DFT results

We ran DFT-PBE on EuRu2GaAs [I4mm] (+1.5% biaxial strain in the (001) plane) and found that its atomic volume is 19 Å³ per atom. When LiBO2 [P21/c] (-1.5% biaxial strain in the (001) plane) is calculated with PET-MAD-S 1.6 (machine-learned potential), the atomic volume is 9 Å³ per atom. When unstrained LiBO2 (P21/c) is measured, the volume is 9.26 Å³/atom (diffraction). When Pb6 S5 Se1 [C2/m] (-1.5% biaxial strain in the (001) plane) is calculated with PET-OMat-S (machine-learned potential), the atomic volume is 27 Å³ per atom. When N3 Nb1 Zr2 [P-3m1] (+3.6% biaxial strain in the (11-20) plane) is calculated with DFT-PBE, the atomic volume is 12 Å³ per atom. We ran DFT-PBE on C3 Mo1 Ta2 [I4/mmm] (-1% uniaxial strain along [100]) and found that its atomic volume is 11 Å³ per atom. When Mn3 Ni2 Pt1 Sb3 [P3m1] is calculated with DFT-PBEsol, the atomic volume is 17 Å³ per atom. When Ge4 Ta3 Zr1 [Pmm2] is calculated with PET-OMat-S (machine-learned potential) (remark: doubtful: it relaxed to a cell whose proportions differ from the given one's by over 8%), the atomic volume is 18 Å³ per atom. When InAl3N4 [P3m1] (-1.2% uniaxial strain along [0001]) is calculated with PET-OMat-S (machine-learned potential), the atomic volume is 12 Å³ per atom. We ran DFT-PBE on delta′-NbN and found that its atomic volume is 11 Å³ per atom. Experimentally, NbN (P63/mmc) has a volume of 10.55 Å³/atom (diffraction). When 2H-CuInO2 [P63/mmc] is calculated with PET-MAD-S 1.6+D3(BJ) (machine-learned potential), the atomic volume is 13 Å³ per atom. As measured, CuInO2 (R-3m) has a volume of 13.60 Å³/atom (diffraction). When Ge2 W1 [I4/mmm] (+1% biaxial strain in the (100) plane) is calculated with DFT-PBE, the atomic volume is 16 Å³ per atom. When Li1 Mn1 S2 [R-3m] (-0.75% biaxial strain in the (10-10) plane) is calculated with PET-OMat-S (machine-learned potential) (remark: not the ground state), the atomic volume is 16 Å³ per atom. We ran DFT-PBE on Ti1 W1 [Pm-3m] and found that its atomic volume is 16 Å³ per atom. When Cu3 In4 Ni5 [P3m1] (-2% uniaxial strain along [0001]) is calculated with DFT-PBEsol, the atomic volume is 14 Å³ per atom. We ran DFT-PBE on Fe1 Ni2 [Cmmm] (-0.75% biaxial strain in the (100) plane) and found that its atomic volume is 11 Å³ per atom. When La1 Pd2 [P6/mmm] (+2% biaxial strain in the (0001) plane) is calculated with DFT-PBEsol, the atomic volume is 22 Å³ per atom. We ran DFT-PBEsol on MoC2 [P6222] and found that its atomic volume is 9 Å³ per atom. When In5GaPAs5 [P3m1] is calculated with optB88-vdW, the atomic volume is 28 Å³ per atom. We ran DFT-PBEsol on Li2HfMoO6 [R3] (+0.8% biaxial strain in the (0001) plane) and found that its atomic volume is 11 Å³ per atom. When Hf1 O4 Sn1 [P-4m2] (at 3 GPa) is calculated with DFT-PBE, the atomic volume is 11 Å³ per atom. When Ba3 Te7 Zr2 [I4/mmm] is calculated with SevenNet-0 (machine-learned potential), the atomic volume is 38 Å³ per atom. We ran MACE-MPA-0 (machine-learned potential) on C1 Li4 O1 Se6 [P31m] (remark: doubtful: it relaxed to a cell whose proportions differ from the given one's by over 8%) and found that its atomic volume is 19 Å³ per atom. We ran PET-OMAD-S (machine-learned potential) on YSc2InN4 [P2/m] (+2.4% biaxial strain in the (001) plane) and found that its atomic volume is 13 Å³ per atom. We ran MACE-MPA-0 (machine-learned potential) on C1 Sn1 [P3m1] and found that its atomic volume is 16 Å³ per atom. We ran rigid-ion Morse (force field) on TiO2 [C2221] and found that its atomic volume is 23 Å³ per atom. Measurements on TiO2 (P42/mnm) find a volume of 10.39 Å³/atom (diffraction). When NbTaC2 [P4/mmm] is calculated with AM05, the atomic volume is 11 Å³ per atom. When CsMgF3 [Pm-3m] is calculated with DFT-PBEsol, the atomic volume is 15 Å³ per atom. When Co3PdSi4 [R3] is calculated with GFN1-xTB (tight binding), the atomic volume is 12 Å³ per atom. When NaCl-type AlAs is calculated with DFT-r2SCAN, the atomic volume is 18 Å³ per atom. Experiment gives AlAs (F-43m) a volume of 22.67 Å³/atom (diffraction). When Mg1 Na2 Se2 [Ibam] (+2.4% uniaxial strain along [001]) is calculated with DFT-PBEsol, the atomic volume is 25 Å³ per atom. We ran PET-OMat-S+D3(BJ) (machine-learned potential) on Mo1 Se4 W1 [Pmmn] (+1% biaxial strain in the (010) plane) and found that its atomic volume is 20 Å³ per atom. We ran vdW-DF-cx on Ag1 Cl4 Sb1 [C2/m] (+1% biaxial strain in the (100) plane) and found that its atomic volume is 27 Å³ per atom.